First-principles data

GW (G₀W₀@PBE) gives ordered AlP$_{0.5}$As$_{0.5}$ (space group R3m, rhombohedral) a calculated smallest direct gap of 2.967 eV. HSE06@PBE gives Si2O3H2 (space group R-3) (+1.2% uniaxial strain along [0001]) a calculated smallest direct gap of 8.279 eV. DFT-r2SCAN gives a 2D form of NbS$_{2}$I$_{2}$ a calculated smallest direct gap of 1.820 eV. DFT-PBEsol predicts that ordered Al$_{0.5}$Ga$_{0.5}$P$_{0.75}$As$_{0.25}$ (space group Pm, monoclinic) (+1.6% [100] uniaxial strain, lateral dimensions fixed) has a calculated smallest direct gap of 1.314 eV. SCAN gives In$_{2}$Sc$_{5}$N$_{7}$ (space group C2/m, monoclinic) (-2.25% biaxial strain parallel to (001)) a calculated smallest direct gap of 1.183 eV. PBE0@PBE gives a sheet of InGa5Te6 a calculated smallest direct gap of 2.727 eV. TPSS gives a 2D form of CaMgCl$_{4}$ a calculated smallest direct gap of 5.857 eV. DFT-PBE gives Ga2SbAs (space group P-4m2) (+3.38% shear strain between [100] and [001]) a calculated smallest direct gap of 0.220 eV. In experiments on unstrained GaAs0.5Sb0.5 (alloy, F-43m), the band gap is 0.81 eV. DFT-HSE06 gives a 2D form of ScBi$_{3}$Se$_{3}$Te$_{3}$ a calculated smallest direct gap of 1.503 eV. DFT-r2SCAN gives lanthanum orthoniobate (space group P2/c, monoclinic) a calculated smallest direct gap of 4.058 eV. As measured, LaNbO4 (monoclinic fergusonite, C2/c) has a band gap of 4.35 eV (powder, UV-vis diffuse reflectance). DFT-PBE predicts that 3C-carborundum (+1% biaxial strain parallel to (001)) has a calculated smallest direct gap of 4.492 eV. Experiment gives unstrained SiC (3C, F-43m) a smallest direct gap of 6.0 eV (298 K). GW (G₀W₀@PBE) predicts that matlockite PbFCl (+3% biaxial strain parallel to (001)) has a calculated smallest direct gap of 4.784 eV. Experimentally, unstrained PbFCl (P4/nmm) has an optical gap of 4.59 eV (single crystal, transmission edge).